When a (010)-oriented surface of monoclinic Al$_6$P$_2$As$_3$Sb (Cm, No. 8) (18.2 Å slab) is calculated with SCAN, the theoretical direct gap E$_g$,dir is 1.709 eV.
We ran HSE06@PBE on a (010)-oriented surface of orthorhombic ordered Ge$_{0.25}$Si$_{0.75}$ (Imm2, No. 44) (slab thickness 6.4 Å, H-passivated) and found that its theoretical direct gap E$_g$,dir is 1.742 eV.
We ran HSE06@PBE on the (010) surface of GeSiO4 (P21/c) (8.7 Å film) and found that its theoretical direct gap E$_g$,dir is 4.612 eV.
When trigonal dicalcium nitride hydride (Ca$_2$NH) (P-3m1, No. 164) is calculated with HSE06, the theoretical direct gap E$_g$,dir is 2.705 eV.
When a (11-20)-oriented surface of rhombohedral ordered AlAs$_{0.8}$Sb$_{0.2}$ (R3m, No. 160) (8.2 Å slab) is calculated with LDA, the theoretical direct gap E$_g$,dir is 1.205 eV.
We ran vdW-DF-C09 on LiNbO3-type lithium metatantalate and found that its theoretical direct gap E$_g$,dir is 3.742 eV. Measurements on it find a smallest direct gap of 4.9 eV (298 K).
When a (010)-oriented surface of monoclinic caustic soda (6.7 Å slab) is calculated with HSE06@PBE, the theoretical direct gap E$_g$,dir is 4.409 eV.
When an isolated sheet of monoclinic WSSe (Cm, No. 8) (2 monolayers) is calculated with HSE06@PBE, the theoretical direct gap E$_g$,dir is 2.035 eV. Measurements on WSSe (alloy, P63/mmc) find an optical gap of 1.77 eV (1 layer, micro-photoluminescence peak).
When a (010) slab of ordered Sc$_{0.25}$In$_{0.5}$Al$_{0.25}$N (roughly 8 angstroms thick, using the ordered phase's crystallographic axes) is calculated with PBEsol, the theoretical direct gap E$_g$,dir is 1.202 eV.
When rhombohedral Mg$_2$AsCl (R3m, No. 160) is calculated with LAK, the theoretical direct gap E$_g$,dir is 0.497 eV.
We ran HSE06@PBE on the (11-20) surface of MgHgZn2S4 (P3m1) (5.9 Å film) and found that its theoretical direct gap E$_g$,dir is 3.245 eV.
We ran PBE0@PBE on MgSnO2 (P21/m) and found that its theoretical direct gap E$_g$,dir is 3.844 eV.
When diamond (carbon) is calculated with revPBE+D3(BJ), the theoretical direct gap E$_g$,dir is 5.627 eV. Measurements on it find a smallest direct gap of 7.3 eV (ultraviolet reflectance with Kramers-Kronig analysis).
We ran PBEsol on a (0001)-oriented surface of A7 elemental antimony (3.7 Å slab) and found that its theoretical direct gap E$_g$,dir is 0.929 eV.
When a (100)-oriented surface of tetragonal ordered SrZr$_{0.5}$Ti$_{0.5}$O$_3$ (I4/m, No. 87) (5.7 Å slab) is calculated with PBEsol, the theoretical direct gap E$_g$,dir is 3.490 eV.
We ran PBE on trigonal SrCd$_2$P$_2$ (P-3m1, No. 164) and found that its theoretical direct gap E$_g$,dir is 0.711 eV. Measurements on it find a band gap of 1.29 eV (a direct gap, at 298 K, by photoluminescence, on a powder).
We ran HSE06@PBE on a (001)-oriented surface of orthorhombic ordered Mg$_{0.8}$Zn$_{0.2}$O (Immm, No. 71) (22.1 Å slab) and found that its theoretical direct gap E$_g$,dir is 3.644 eV.
When tetragonal LaSH (P4/nmm, No. 129) is calculated with r2SCAN+SOC, the theoretical direct gap E$_g$,dir is 0.391 eV.
When the (110) surface of rock-salt CsF (Fm-3m) (17.1 Å film) is calculated with HSE06, the theoretical direct gap E$_g$,dir is 5.729 eV.
When the (11-20) surface of MgZn2Te3 (P3m1) (6.5 Å film) is calculated with HSE06@PBE, the theoretical direct gap E$_g$,dir is 2.788 eV.
We ran r2SCAN+D3(BJ) on an isolated sheet of rhombohedral ordered GaTe$_{0.5}$Se$_{0.5}$ (R3m, No. 160) (2 monolayers) and found that its theoretical direct gap E$_g$,dir is 1.353 eV. In the lab, GaTe0.5Se0.5 (alloy, monoclinic, C2/m) shows a band gap of 1.8 eV (nanostructure, photoluminescence).
When rock salt magnesium monosulfide is calculated with WC, the theoretical direct gap E$_g$,dir is 3.729 eV.
We ran PBEsol on the (11-20) surface of In4GaP2As3 (R3m) (6.3 Å film) and found that its theoretical direct gap E$_g$,dir is 0.674 eV.
We ran PBE0@PBE on an isolated sheet of rhombohedral dibismuth triselenide (R-3m, No. 166) (1L) and found that its theoretical direct gap E$_g$,dir is 2.347 eV. Experimentally, Bi2Se3 (tetradymite-type, 6 quintuple layers, R-3m) has an optical gap of 0.5 eV (few layers, film, 6 layers, optical absorption).